Measurements on undoped Al2O3 (α, R-3c) find a band gap of 8.8 eV (direct).
Q: What does DD-r2SCANH give for V_O^0 (site 3 of 9) in aluminium oxide (Pm) (simulation box of 30 atoms)?
A: The theoretical widest gap near the Fermi level is 5.849 eV and the theoretical gap between filled and empty levels is 5.849 eV.

Q: What does DFT (LDA) give for the (001) surface of NaAsS2 (C2/c) (13.7 Å film)?
A: The electron affinity is 4.27 eV.

Task: estimate the DFT-r2SCAN result for P_Ge (site 1 of 4) in ordered Ge0.875Si0.125 (P-4m2) (substituted fraction x = 1/28).
Answer: lattice constant a 4.006 Å, lattice constant c 11.15 Å, mean distance from the doped site to its 4 nearest neighbours 2.383 Å and change in volume per atom -0.217 %

Q: What does DFT-PBEsol give for a (100) slab of YAu (t ≈ 11 Å, outermost Au atoms replaced with Pd)?
A: The mean distance to the nearest neighbour is 2.885 Å, the height between the outermost atoms is 8.899 Å and the distance from a replaced site to the nearest atom of the rest of the film is 2.807 Å.

Task: estimate the MS0 result for V_Cd^0 (site 5 of 8) in ordered CdS0.25Se0.5Te0.25 (R3m) (48-atom host supercell, chemical potentials taken from the elemental phases) (remark: doubtful: it includes the strain energy of another functional's geometry).
Answer: formation energy 3.61 eV

Q: What does r2SCAN+D3(BJ) give for ZrSn2S4Se2 (C2/m)?
A: The mean electron effective mass is 0.74 electron masses.

Task: estimate the MACE-MPA-0 (machine-learned potential) result for V_Ni^0 in K2NiBr5 (I4mm) (32-atom host supercell, chemical potentials taken from the elemental phases) (remark: doubtful: it relaxed to a cell whose proportions differ from the given one's by over 8%).
Answer: formation energy 1.59 eV

Q: What does HSEsol give for Au4Ag3In2 (C2/m)?
A: The density of states within about 0.2 eV of the Fermi level is 0.246 states/eV per atom.

Q: What does RPA@r2SCAN give for ordered Sr0.5Ca0.5TiO3 (I-42m)?
A: The formation energy is -3.37 eV per atom.

Q: What does DFT-r2SCAN give for Y8AuGe5 (I-4)?
A: The density of states within about 0.4 eV of the Fermi level is 0.481 states/eV per atom.

Task: estimate the DFT-HSE06 result for the (10-10) surface of Mg2FeGa3 (P63/mmc) (13.5 Å film) (remark: doubtful: it includes the strain energy of another functional's geometry).
Answer: surface energy 0.65 J/m²

Task: estimate the DFT-r2SCAN result for Y5Sc4In4(1 0 1) (I4/m) (film 8.8 angstroms in thickness).
Answer: surface energy 1.23 J/m²

As measured, ScNbO4 (P2/c) has an optical gap of 4.8 eV (from a fit with excitons, not a Tauc plot, at room temperature, by diffuse reflectance, on a powder).
Task: estimate the DFT-r2SCAN result for wolframite-type scandium orthoniobate(1 1 0) (film 11.0 angstroms in thickness).
Answer: theoretical smallest direct gap 3.333 eV

Q: What does HISS give for the (010) surface of V5Co (Cmmm) (12.2 Å film)?
A: The density of states within about 0.2 eV of the Fermi level is 0.621 states/eV per atom.

Task: estimate the DFT-r2SCAN result for V_Cd^0 (next to 2 S and 2 Se) in ordered Cd0.6Zn0.4S0.6Se0.4 (Imm2) (30-atom host supercell, chemical potentials taken from the elemental phases).
Answer: formation energy 3.49 eV

Q: What does r2SCAN+D4 give for Cd_Ga (4-fold site) in Ga3S4 (I4_1/amd) (substituted fraction x = 1/12) (remark: doubtful: it includes the strain energy of another functional's geometry)?
A: The substitution energy is -0.67 eV.

Task: estimate the DFT (LDA) result for In_Ag in AgSn5 (Fmmm) (substituted fraction x = 1/4) (remark: doubtful: it includes the strain energy of another functional's geometry).
Answer: substitution energy 0.24 eV

Q: What does DFT-HSE06 give for V_Hf^0 in ordered Hf0.5Ti0.5Ir2Zn (P4/mmm) (simulation box of 32 atoms)?
A: The density of states within about 0.4 eV of the Fermi level is 0.244 states/eV per atom.

Task: estimate the DFT-HSE06 result for Re_Mo in beta-molybdenum diboride (R-3m) (substituted fraction x = 1/8).
Answer: density of states within about 0.4 eV of the Fermi level 0.221 states/eV per atom

Task: estimate the GW (G0W0 from PBEsol) result for LiHf2N3 (C2/m).
Answer: theoretical band gap 2.66 eV

Task: estimate the SCAN result for Li_i^0 in Ga7P4AsSb2 (Cm) (28-atom host supercell, chemical potentials taken from the elemental phases) (remark: doubtful: it includes the strain energy of another functional's geometry).
Answer: formation energy 0.43 eV

Task: estimate the DFT-PBEsol result for V_Pt^0 (5-fold site) in La2Pt3AgSn4 (P-4m2) (simulation box of 30 atoms).
Answer: density of states within about 0.4 eV of the Fermi level 0.494 states/eV per atom

Q: What does DFT-PBEsol give for ordered Ba0.5Ca0.5Te2 (P4/nbm)?
A: The formation energy is -1.12 eV per atom.

Q: What does DFT-PBEsol give for Co4PdNi (Amm2)?
A: The density of states within about 0.2 eV of the Fermi level is 0.889 states/eV per atom, the spin polarisation near the Fermi level is -66.58 % and the largest spin moment on one atom is 1.762 μB.

Task: estimate the DFT-HSE06 result for the (100) surface of Li2MgTiO4 (I-4m2) (4.0 Å film).
Answer: electron affinity 1.31 eV

When Bi2OS2 (P4/nmm) is measured, the optical gap is 0.99 eV (from a Tauc plot that assumes a direct transition, at an unstated temperature, by diffuse reflectance, on a powder).
Q: What does rev-vdW-DF2 give for Bi2OS2 (P4/nmm)?
A: The theoretical band gap is 0.90 eV.

Task: estimate the TPSS result for Ba4Sr2AlGaO2 (I4/mmm) (remark: doubtful: it includes the strain energy of another functional's geometry).
Answer: energy of mixing from Ba2SrAlO and Ba2SrGaO in the P4/mmm structure 0.148 meV/atom

Task: estimate the SevenNet-l3i5 (machine-learned potential) result for Cs2ZnCl3F2 (Amm2).
Answer: shear modulus (Hill average) 5.90 GPa, Young's modulus (Hill average) 15.05 GPa, highest zone-centre vibration of the computed cell 332.5 cm⁻¹, Poisson's ratio (Hill average) 0.275, longitudinal speed of sound in a polycrystal 2.379 km/s and transverse speed of sound in a polycrystal 1.325 km/s

Task: estimate the DFT-HSE06 result for V_O^0 (site 3 of 3) in Ba2LaTi2O7 (I4/mmm) (24-atom host supercell, chemical potentials taken from the elemental phases) (remark: doubtful: it includes the strain energy of another functional's geometry).
Answer: formation energy 5.85 eV

Task: estimate the DFT-PBEsol result for Pt5Cu4(1 0 0) (I4/mmm) (film 4.0 angstroms in thickness).
Answer: work function 5.04 eV

When bulk ScNi2B2C (I4/mmm) is measured, the band gap is 0 eV (a metal, no gap).
Task: estimate the r2SCAN+rVV10 result for the (100) surface of ScNi2B2C (I4/mmm) (10.0 Å film).
Answer: theoretical band gap 0.00 eV

Q: What does r2SCAN+rVV10 give for Te substituting for As in MgNi2AsO6 (R3) (1 in 4)?
A: The density of states within about 0.4 eV of the Fermi level is 0.203 states/eV per atom, the spin polarisation near the Fermi level is 98.57 %, the net spin moment of the cell is 13 μB and the largest spin moment on one atom is 1.600 μB.